First-principles data

Ni2Pd2GeSi3 [Pm, monoclinic], uniaxial [001] strain of -0.75%; GGA-PBE; lattice constant a: 5.479 Å; lattice constant b: 3.463 Å; lattice constant c: 5.919 Å; density: 7.202 g/cm³; mean distance to the nearest neighbour: 2.355 Å; shortest distance from Ge to its first shell of neighbours: 2.419 Å
PAsO4 [Pnma, orthorhombic], -0.8% (001) biaxial strain; PBE+D3(BJ); lattice constant a: 8.309 Å; lattice constant b: 5.022 Å; lattice constant c: 7.392 Å; density: 3.659 g/cm³; mean distance to the nearest neighbour: 1.593 Å; shortest distance from As to its first shell of neighbours: 1.835 Å; vs lab value: PAsO4 (Pnma): a = 8.431, b = 5.023, c = 7.204 Å (diffraction, on the paper's own axes)
AlAuO2 [P4/mmm, tetragonal]; r²SCAN+D3(BJ); lattice constant a: 3.588 Å; lattice constant c: 3.857 Å; density: 8.558 g/cm³; mean distance to the nearest neighbour: 2.004 Å
WTiN2 [R-3m, rhombohedral]; GGA-PBEsol; lattice constant a: 2.980 Å; lattice constant c: 15.02 Å; density: 11.20 g/cm³; mean distance to the nearest neighbour: 2.112 Å